First-principles data

Crystal & Space group & Case & experiment & Theory & Remark & Result \\
\hline
sodium calcium orthosilicate & I-42m & - & - & r²SCAN & - & formation energy -2.7 eV/atom \\
AlYO3 & P3m1 & - & AlYO3 (P63/mmc): volume = 12.34 Å³/atom (diffraction) & DFT-LDA & - & average volume per atom 11 Å^3/atom \\
Ta2VC3 & P-6 & - & - & PET-OMat-S (machine-learned potential) & - & frequency of the lowest Γ-point optical mode (negative values denote imaginary frequencies) 111.5 cm^-1 \\
TaVWN3 & Amm2 & P = 6 GPa & - & optB86b-vdW & - & electronic density of states near the Fermi level (within about 0.2 eV) 0.408 states/eV per atom \\
Li16Nb2N8O & R-3 & +1.6% biaxial strain in the (0001) plane, other dimensions held & - & GGA-PBE & doubtful & directionally averaged hole effective mass (harmonic mean) 2.901 m₀ \\
PtNi3Al4 & Pm & - & - & GGA-PBEsol & - & avg. 1NN shell distance (Al site) 2.519 Å \\
NiZn2O3 & Cm & - & - & rigid-ion Morse (force field) & not the ground state & Debye temperature ΘD from the average sound velocity 378.6 K \\
L11 PtCu & - & under biaxial strain of +1% in the (0001) plane, other dimensions fixed & - & r²SCAN & - & Fermi velocity averaged over the Fermi surface 7.794 10⁵ m/s; E_strained − E_unstrained 3.743 meV/atom; average in-plane stress (σxx + σyy)/2 (tensile > 0) 4.781 GPa \\
In2PSb & P3m1 & - & - & GGA-PBEsol & - & frequency of the lowest Γ-point optical mode (negative values denote imaginary frequencies) 32.43 cm^-1 \\
3C-SiC & F-43m & +0.5% biaxial strain in the (001) plane & unstrained SiC (F-43m): volume = 10.35 Å³/atom (diffraction) & EDIP (force field) & - & average volume per atom 10 Å^3/atom \\
Ag2SnPbI6 & P4/m & - & - & GGA-PBE & - & average volume per atom 44 Å^3/atom \\
CuGaSi & P4/nmm & (001) biaxial strain, ε = -4.5% & - & GGA-PBE & - & out-of-plane strain ε⊥ for the (001) orientation 7.375 % \\
WMo3O12 & Pm & -0.75% uniaxial strain along [100] & - & vdW-DF-cx & - & calculated bandgap energy 1.2 eV \\
Cs2SeBr6 & Fm-3m & -1% biaxial strain in the (001) plane & - & GGA-PBEsol & - & ρ_calc 4.549 g/cm^3; avg. NN distance rNN 2.834 Å; smallest first-neighbour distance of bromine 2.575 Å; longest Br bond length in the first coordination shell 2.578 Å; out-of-plane strain ε⊥ for the (001) orientation 0.897 % \\
GaBN2 & P3m1 & - & - & DFT-LDA & - & me* 0.40 m₀ \\
La2NiSnO6 & P21/c & under biaxial strain of +1.5% in the (001) plane, other dimensions fixed & - & r2SCANh & - & calculated bandgap energy 4.0 eV \\